Compound & Space group & Case & Theory & ΔEf [eV/atom] & measured \\
\hline
FeP3N6 & C2 & - & r²SCAN+rVV10 & -0.44 & - \\
LiGdHfO₄ & P4₁22, No. 91 & - & DFT-r2SCAN & -3.29 & - \\
Ni₃GaP₃ & Amm2, No. 38 & - & r²SCAN+rVV10 & -0.38 & - \\
ZnScO2 & P2/m & - & DFT-r2SCAN & -2.58 & - \\
Eu₃Hf₃Sb₄ & P3̄1m, No. 162 & - & DFT-r2SCAN & -0.79 & - \\
NaAgF₂ & R3̄m, No. 166 & - & DFT-r2SCAN & -2.05 & - \\
LaCu₂InO₅ & Pna2₁, No. 33 & - & DFT-r2SCAN & -1.83 & - \\
RuV₂O₅ & C2, No. 5 & - & r²SCAN+U & -2.05 & - \\
CrGeI4 & P2/m & - & r²SCAN+rVV10 & -0.43 & - \\
CaSmNiFeO₆ & P2₁, No. 4 & - & r²SCAN+U & -2.36 & - \\
LaZr₃N₅ & Pnma, No. 62 & - & DFT-r2SCAN & -1.63 & - \\
CoInO₃ & P31c, No. 159 & NM calculation & r²SCAN+U & -1.49 & - \\
AgInSb₂ & P4₂/mmc, No. 131 & - & DFT-r2SCAN & 0.18 & - \\
SrMnGeO5 & P212121 & - & r²SCAN+U & -2.11 & - \\
AgCuBr₂ & P4̄m2, No. 115 & - & DFT-r2SCAN & -0.37 & - \\
CuNiRu₂O₆ & C2/m, No. 12 & - & r²SCAN+U & -1.00 & - \\
KClO₃ & I4̄2m, No. 121 & - & DFT-r2SCAN & -0.83 & KClO3 (monoclinic, P21/m): formation enthalpy -93.5 kcal/mol (298 K) \\
LaSnTaO₆ & P4/mmm, No. 123 & - & r²SCAN+rVV10 & -2.90 & - \\
BiFe2AsO6 & Cmc21 & - & r²SCAN+U & -1.49 & - \\
Tl2MgSnTe4 & I-42m & - & r²SCAN+rVV10 & -0.51 & - \\
Co₃TiS₅ & P3̄m1, No. 164 & - & r²SCAN+rVV10 & -0.83 & - \\
HfO & P6̄2m, No. 189 & - & DFT-r2SCAN & -2.79 & - \\
CuBeTiPN₄ & I4̄, No. 82 & - & DFT-r2SCAN & -0.91 & - \\
HfN & R3̄m, No. 166 & - & DFT-r2SCAN & -1.88 & HfN (Fm-3m): formation enthalpy -374 kJ/mol (298 K) \\